First-principles data

Sn2O3 (P21/c)
functional: r2SCAN
formation energy: -1.56 eV/atom

ScPdCuGe2 (I-4m2)
functional: PBEsol
formation energy: -0.57 eV/atom

AlSc3Ru2 (P4/mmm)
functional: r2SCAN
formation energy: -0.64 eV/atom

Sc2Si (P63/mmc)
functional: LDA
formation energy: -0.66 eV/atom

H2InI3Br2 (P1)
functional: LDA
remark: doubtful: it includes the strain energy of another functional's geometry
formation energy: -0.62 eV/atom

BaAl2O4 (C2)
functional: MS0
formation energy: -3.30 eV/atom
experimental value: BaAl2O4 (P63): formation enthalpy = -2324 kJ/mol, or -3.441 eV/atom (298 K, Kubaschewski's thermochemical tables)

Zr2Ru3Si (R-3m)
functional: HSE06
remark: doubtful: it includes the strain energy of another functional's geometry
formation energy: -0.70 eV/atom

HfZrTiTe6 (P3m1)
functional: r2SCAN
remark: doubtful: it includes the strain energy of another functional's geometry
formation energy: -0.95 eV/atom